Computed values

BaGaGeH in P3m1 was studied in DFT-PBEsol, where its crystal density equals 5.704 g/cm^3, its ⟨dNN⟩ equals 2.138 angstrom, its lattice parameter a equals 4.306 angstrom, its unit cell dimension c equals 5.088 angstrom and its average distance from the Ga site to its first coordination shell equals 1.731 angstrom. In experiments on it, a = 4.334, c = 5.189 Å (diffraction).
rock-salt cesium chloride was studied in DFT-PBEsol, where its crystal density equals 3.404 g/cm^3, its ⟨dNN⟩ equals 3.450 angstrom, its lattice parameter a equals 6.900 angstrom and its mean Cs-site bond distance (CN = 6) equals 3.450 angstrom. Experiment gives CsCl (Fm-3m) a density of 3.23 g/cm³ (halite type, high-temperature phase) and a = 7.11 Å (β (B1, rock-salt), high-temperature phase, above 730 K).
HfZrNi2Sn2 in P-4m2 was studied in DFT-PBEsol, where its crystal density equals 9.355 g/cm^3, its ⟨dNN⟩ equals 2.618 angstrom, its mean separation ⟨d⟩ between hafnium and its 4 closest neighbors equals 2.614 angstrom and its mean separation ⟨d⟩ between zirconium and its 4 closest neighbors equals 2.628 angstrom.
Within DFT-PBEsol, YScN2 in P3m1 is found to have a crystal density of 4.439 g/cm^3, a ⟨dNN⟩ of 2.179 angstrom, a lattice parameter a of 3.835 angstrom, a unit cell dimension c of 4.755 angstrom and a mean Sc-site bond distance (CN = 4) of 2.197 angstrom.
Within DFT-PBEsol, gallium nitride is found to have a crystal density of 6.112 g/cm^3, a ⟨dNN⟩ of 1.946 angstrom, a lattice parameter a of 3.183 angstrom, a unit cell dimension c of 5.186 angstrom and a mean Ga-site bond distance (CN = 4) of 1.948 angstrom. Experimentally, it has a density of 6.095 g/cm³ (wurtzite, 300 K) and a = 3.189, c = 5.185 Å (hexagonal).
Within DFT-PBEsol, ScAlN2 in P4/mmm is found to have a crystal density of 4.182 g/cm^3, a ⟨dNN⟩ of 2.145 angstrom, a mean separation ⟨d⟩ between scandium and its 6 closest neighbors of 2.149 angstrom and a mean separation ⟨d⟩ between aluminum and its 6 closest neighbors of 2.149 angstrom.
Ti2CN in P4/mmm was studied in DFT-PBEsol, where its crystal density equals 5.275 g/cm^3, its ⟨dNN⟩ equals 2.122 angstrom, its mean separation ⟨d⟩ between carbon and its 6 closest neighbors equals 2.124 angstrom and its mean separation ⟨d⟩ between nitrogen and its 6 closest neighbors equals 2.124 angstrom.
SrRh2P2 in I4/mmm was studied in DFT-PBEsol, where its crystal density equals 6.617 g/cm^3, its ⟨dNN⟩ equals 2.514 angstrom, its lattice parameter a equals 3.908 angstrom, its unit cell dimension c equals 11.68 angstrom and its mean Sr-site bond distance (CN = 20) equals 3.470 angstrom. In the lab, it shows a = 3.937, c = 11.715 Å (single crystal, 297.9 K, single-crystal X-ray diffraction).
Within DFT-PBEsol, TaNbMoC2 in R3m is found to have a crystal density of 10.76 g/cm^3, a ⟨dNN⟩ of 2.145 angstrom, a lattice parameter a of 3.095 angstrom, a unit cell dimension c of 21.98 angstrom and a mean Ta-site bond distance (CN = 3) of 2.156 angstrom.
Within DFT-PBEsol, Zn2SSe in P-4m2 is found to have a crystal density of 4.829 g/cm^3, a ⟨dNN⟩ of 2.361 angstrom, a lattice parameter a of 3.889 angstrom, a unit cell dimension c of 5.498 angstrom and a mean Zn-site bond distance (CN = 4) of 2.382 angstrom.
GaAlP2 in P3m1 was studied in DFT-PBEsol, where its crystal density equals 3.247 g/cm^3, its ⟨dNN⟩ equals 2.359 angstrom, its lattice parameter a equals 3.847 angstrom, its unit cell dimension c equals 6.332 angstrom and its mean Ga-site bond distance (CN = 4) equals 2.361 angstrom.
BaCu2As2 in I4/mmm was studied in DFT-r2SCAN, where its crystal density equals 6.619 g/cm^3, its ⟨dNN⟩ equals 2.645 angstrom, its lattice parameter a equals 4.208 angstrom, its unit cell dimension c equals 11.74 angstrom and its mean As-site bond distance (CN = 4) equals 2.453 angstrom. As measured, it has a = 4.445, c = 10.073 Å (ThCr2Si2 type, single crystal, 300 K, single-crystal X-ray diffraction).